Simulation summary

CuAg2 (P4/nmm) by r²SCAN => average volume per atom 15 Å³ per atom
Ni3MnTe8 (C2/m) by r2SCAN+rVV10 => average volume per atom 24 Å³ per atom
C2H9AsN4O4S (P-1) by r2SCAN+rVV10 => average volume per atom 10 Å³ per atom; vs expt.: volume 10.75 Å³/atom (295 K, diffraction)
Ba2SrAs2 (P21/c) by r2SCAN+rVV10 => average volume per atom 37 Å³ per atom